Calculated properties

At the PET-OMat-S (machine-learned potential) level, monoclinic Sn₂SrBaS₄ (P2/m, #10) (remark: without LO-TO splitting) shows a maximum zone-center phonon frequency (no LO-TO splitting) of 233 cm⁻¹. According to DFT (r2SCAN), trigonal GaCsPH (P3m1, #156) has an average volume per atom of 23.1 A^3/atom. At the hybrid DFT (HSE06) level, trigonal Sn₂GeSi (P3m1, #156) (remark: doubtful: it includes the strain energy of another functional's geometry) shows a formation energy of 0.21 eV atom⁻¹. At the optB88-vdW level, cubic SnCoMn₂ (F-43m, #216) ((111)-plane biaxial strain: -1%) (remark: doubtful: the run may have ended in a false, metastable or unconverged electronic or spin state) shows a net magnetic moment μ of 1.84 μB/atom. As measured, unstrained SnCoMn2 (F-43m) has a saturation moment per atom of 0.745 μB (polycrystal, 5 K, SQUID). According to PET-OMAD-S (machine-learned potential), tetragonal BiIn₂As (I-42d, #122) has an average volume per atom of 32.7 A^3/atom. According to r2SCAN+SOC, orthorhombic NbGe₂ (Fddd, #70) has a formation energy of -0.29 eV atom⁻¹. As measured, NbGe2 (P6222) has a formation enthalpy of -20.8 kcal/mol (298 K). According to PET-OMat-S (machine-learned potential), LaRhGe (P-6m2) has a formation energy of -0.85 eV atom⁻¹. At the DFT (r2SCAN) level, antifluorite Na₂S (Fm-3m, #225) shows a calculated energy gap of 3.14 eV. At the MVS level, orthorhombic TlKGeCl₅Br (Imm2, #44) shows a calculated direct gap E_g,dir of 2.462 eV. According to hybrid DFT (HSE06), rhombohedral PbBaSe₂ (R-3m, #166) has a calculated direct gap E_g,dir of 2.271 eV and a hole eff. mass (directional harmonic avg.) of 0.379 mₑ. At the r2SCAN+SOC level, Hf2B (R3m) shows an average volume per atom of 16.2 A^3/atom. At the DFT (LDA) level, cubic SnOsMn₂ (F-43m, #216) (remark: doubtful) shows an electronic DOS in a window of about ±0.2 eV centered on the Fermi energy of 0.474 states/eV per atom, an average band velocity magnitude at E_F of 2.452 10⁵ m/s, a spin polarization near E_F of 83.09 % and a maximum spin magnetic moment on a single atom of 2.678 μ_B.